Simulation summary

[HLE17] rutile VO2 (P42/mnm): magnetic moment = 0.33 μB per atom
[revTPSS] FePt₄Pd₃ (I4/mmm, #139): magnetic moment = 0.69 μB per atom
[SCAN] H4Pb2CuO4Br2 (P4mm), on the lattice of H4Pb2CuO4Cl2: magnetic moment = 0.08 μB per atom
[DFT (PBEsol)] Co₃Pd₂Ni₃ (P3m1, #156): magnetic moment = 0.99 μB per atom
[HSE12s] Pt₃Fe₃Cu₂ (Cmmm, #65): magnetic moment = 1.40 μB per atom
[HSE06 hybrid DFT] Mn₂SiGe (P2₁, #4), under biaxial strain of +1.6% in the (001) plane, other dimensions fixed: magnetic moment = 1.25 μB per atom; vs measured: unstrained MnSi0.5Ge0.5 (alloy, B20 cubic chiral, P213): saturation moment per atom 0.5 μB (high-field magnetization)
[DFT (PBEsol)] In₂CoAu₃Sn₃ (P3m1, #156), lattice parameters set to In₂AgAu₃Sn₃ values: magnetic moment = 0.20 μB per atom
[PBEsol+SOC] Pu₃Cd (P4mm, #99): magnetic moment = 0.00 μB per atom
[HSE06+D3(BJ)] VSn₃Se₈ (P3̄m1, #164): magnetic moment = 0.15 μB per atom
[M06-SX] BaLaFeTaO₆ (I4̄, #82): magnetic moment = 0.40 μB per atom
[r2SCANh] Co₂PdSiO₄ (Fmm2, #42), +3% (001) biaxial strain: magnetic moment = 0.75 μB per atom
[SCAN+rVV10] RbCuMnTe₂ (I4̄m2, #119), uniaxial [001] strain of +2.4%, laterally clamped: magnetic moment = 1.00 μB per atom
[DFT (PBEsol)] UPtGa (P6̄2m, #189): magnetic moment = 0.68 μB per atom; vs measured: saturation moment per atom 0.4 μB (Fe2P type, polycrystal, 4.2 K, spontaneous moment)
[r2SCAN meta-GGA] Hf₂TiO₅ (Cmc2₁, #36), at a pressure of 4 GPa: magnetic moment = 0.25 μB per atom
[HSE06 hybrid DFT] CoAu₃ (Pm3̄m, #221) (remark: not the ground state; doubtful): magnetic moment = 0.51 μB per atom
[r2SCAN+rVV10] MnMoO₄ (C2/c, #15), lattice parameters set to CuMoO₄ values: magnetic moment = 0.83 μB per atom